Calculated properties

Crystal & Symmetry & Method & Result & experiment \\
\hline
monoclinic In5Bi2Te (010) & Cm & r2SCAN+rVV10 & surface formation energy 0.5 J m-2 & - \\
rhombohedral Zr2Te3 & R-3 & r²SCAN & intermediate-to-maximum principal plasma frequency ratio 1; flat-surface absorptance averaged over the solar spectrum 59 %; daylight transmittance at a film thickness of 10 nm 45 %; plasmonic figure of merit −ε′/ε″ at 633 nm 0.00; optical reflectivity at a wavelength of 633 nm 38 %; reflectance contrast between polarisations at 633 nm 11 points & - \\
Li2Mn3(BO3)3 & P-1 & r2SCAN+U with the gap of HSE06, with independent particles & k (film, λ = 193 nm) 0.23; n (film, λ = 193 nm) 1.96 & - \\
cubic Cs2NaScI6 & Fm-3m & HSE & calculated bandgap energy 3.4 eV & optical gap = 3.1 eV (powder, diffuse reflectance) \\
monoclinic barium dititanate & C2 & r²SCAN & ρ_calc 5.09 g/cm3; E_compound − E_competing phases 5 meV atom⁻¹; cohesive energy E_c 6.59 eV per atom & density = 5.2 g/cm³ (monoclinic, single crystal) \\
hexagonal YAuS2 (10-11) & P6_3/mmc & r²SCAN & surface formation energy 0.6 J m-2 & - \\
orthorhombic CoPd2Te2 & Ibam & r²SCAN & formation energy -0.2 eV per atom & - \\
orthorhombic dihafnium nitride (210) & Pnnm & r²SCAN & surface formation energy 2.4 J m-2 & - \\